DFT results

r²SCAN gives Mn3Fe6Ga3Ge2 [Pmm2] a cell volume per atom of 12.8 Å³ per atom.
HSE (25% exact exchange in Si, 33% in Ge) defect energies with mass action predicts that a crystal of silicon grown at 1200 °C with indium impurities at a density of 10^16 cm⁻³ has a log₁₀ of the hole density in cm⁻³ of 15.92.
Measurements on ScOF (P21/c) find a volume of 11.46 Å³/atom (diffraction). r2SCAN+rVV10 gives scandium oxyfluoride (ScOF) [Pca2₁, orthorhombic] a cell volume per atom of 11.1 Å³ per atom.
In experiments on CeRh3B2 (P6/mmm), the saturation moment per atom is 0.07 μB (magnetization measurement). r²SCAN predicts that CeRh₃B₂ [P6/mmm, hexagonal] has a magnetic moment of 0.15 μB/atom.
Our DFT code (PBEsol) gives Si: silicon with 3 B added and 2 Si removed, in charge state −1, structure c62508 a total energy change from the initial state of -0.24 eV.
VASP (PBEsol) with Borisov's relation gives Al with 0.15% Sc, 200 nm grains and Σ5(310) boundaries an activation energy Q of the metal in the covered grain boundary of 0.855 eV, an intragranular solute concentration of 0.088 at%, an energy change on segregation of -0.634 eV and a log₁₀ of the time to failure in hours of 1.01.
r²SCAN gives BaIr₂Sn₂(103) surface [I4/mmm, tetragonal] a work function φ of 3.84 eV.
DD-RSH-CAM with spin-orbit coupling predicts that Li₄TeI₂ [P3̄m1, trigonal] has a theoretical bandgap energy of 4.79 eV.
r2SCAN+rVV10 gives ZrCu₅ [F4̄3m, cubic] an E_form of -0.14 eV atom⁻¹.
VASP (PBEsol with hybrid band edges) predicts that ZnSe with 40% ZnTe, doped with 10^17 cm⁻³ As, grown at 800 °C with anion share 0 has a log₁₀ of the hole density in cm⁻³ of 14.18, a log10 concentration at the solubility limit (at./cm³) of 18.63 and a supersaturation of the dopant of -0.529 eV.
r²SCAN predicts that CaIrSi₃ [I4mm, tetragonal] has a cell volume per atom of 17.3 Å³ per atom.
r²SCAN gives Y₂Ir₂Al [C2/c, monoclinic] a calculated density of 9.61 g/cc, an E_compound − E_competing phases of 8 meV per atom, a crystal binding energy relative to isolated atoms of 6.21 eV atom⁻¹ and a DOS(EF) of 0.60 per eV per atom.